Within PBEsol, a sheet of Hf2Sn2SeS3Te4 is found to have a calculated band gap of 0.00 eV. Within HSE06@PBE, SnC2Si9 in #143 is found to have a calculated band gap of 1.20 eV. the (11-20) SnSiGe2 surface in #160 (slab thickness 6.2 Å, H-passivated) was studied in PBEsol, where its calculated band gap equals 1.25 eV. Measurements on bulk MgGeO3 (Pbca) find an optical gap of 5.68 eV (polycrystal, 295 K, diffuse reflectance). Within HSE06@PBE, the (100) orthorhombic perovskite magnesium metagermanate surface (t_film = 5.1 Å) is found to have a calculated band gap of 3.84 eV. Ga3AlAs3Sb in #25 was studied in HSE06@PBE, where its calculated band gap equals 1.05 eV. As measured, bulk ZnTe (cubic, F-43m) has a band gap of 2.25 eV (300 K). The (110) surface of ZnTe in F-43m (10.7 Å film) was studied in PBEsol, where its calculated band gap equals 1.72 eV. TiVO4 in #119 was studied in HSE03, where its calculated band gap equals 0.00 eV. In the lab, bulk GeO2 (rutile, P42/mnm) shows a band gap of 4.68 eV (10 K, optical absorption). Within HSE06@PBE, a (100) slab of argutite (germanium dioxide) (t_film = 17.7 Å) is found to have a calculated band gap of 3.65 eV. Within HSE06@PBE, a freestanding sheet of HfZrSSe3 in #6 (1 ML) is found to have a calculated band gap of 1.37 eV. Within PBE+D4, the (100) Au3Bi surface in #59 (t_film = 9.3 Å) is found to have a calculated band gap of 0.00 eV. GeSiN2O in Cc was studied in PBE, where its calculated band gap equals 3.67 eV. As measured, SnS2 (P-3m1) has a band gap of 2.27 eV (monolayer). Within LDA (VWN), a freestanding sheet of 1T-tin disulfide (1 ML) is found to have a calculated band gap of 1.40 eV.